Simulation summary

LDA run on L12 CrPt3 (Pm-3m) finished: volume = 14.1 Å³/atom; vs measured: volume = 14.52 Å³/atom (diffraction)